Computed values

β-B2O3 in Cmc21 / PBEsol / calculated Eg^dir: 8.677 eV
PbTiO3 in Amm2 / HSE06 / calculated Eg^dir: 3.567 eV
HfPtO4 in Cmmm / HSE06 / calculated Eg^dir: 2.224 eV
rhombohedral K3TeO3F3 in R3, +1.5% (0001) biaxial strain / HSE06 / calculated Eg^dir: 4.703 eV / energy difference ΔE with respect to the unstrained lattice: 1.295 meV per atom / mean in-plane normal stress in the tension-positive convention: 0.958 GPa
monoclinic KRb5Ag2Br4 in C2/m, -2.25% uniaxial deformation along [100] / RS-DDH / calculated Eg^dir: 3.276 eV
Hf2FePtSb2 in I-42d, -1.2% biaxial strain in the (001) plane / HSE06 / calculated Eg^dir: 1.906 eV / harmonic mean of the directional hole effective masses: 1.039 m_0 / energy difference ΔE with respect to the unstrained lattice: 5.475 meV per atom / mean in-plane normal stress in the tension-positive convention: -3.776 GPa
C10H15N3S8 in P1 / rVV10 / calculated Eg^dir: 1.481 eV
trigonal MgZnO2 in P3m1, -1.5% uniaxial deformation along [11-20] / LDA+U / calculated Eg^dir: 2.404 eV; vs expt.: MgZnO2 (alloy, P63mc): band gap = 4.5 eV (film)
CoCl3 in C2/m / DD-RSH-CAM / calculated Eg^dir: 4.415 eV / median photon energy of the optical transitions: 8.350 eV
rhombohedral NaTaO2 in R3m / LDA / calculated Eg^dir: 1.990 eV
CoPSe in P21/c / HSE06 / calculated Eg^dir: 1.548 eV
LaMgPS in R-3m / r²SCAN / calculated Eg^dir: 2.273 eV
cubic KZnF3 / r²SCAN / calculated Eg^dir: 6.559 eV
tetragonal BaLuTe2Br in P4/mmm / DD-PBE0 / calculated Eg^dir: 1.975 eV
BaGa2HfO6 in P4/mmm / r²SCAN / calculated Eg^dir: 2.957 eV
hexagonal AuCoO2 in P6_3/mmc, -0.75% uniaxial deformation along [0001] / HISS+SOC / calculated Eg^dir: 2.532 eV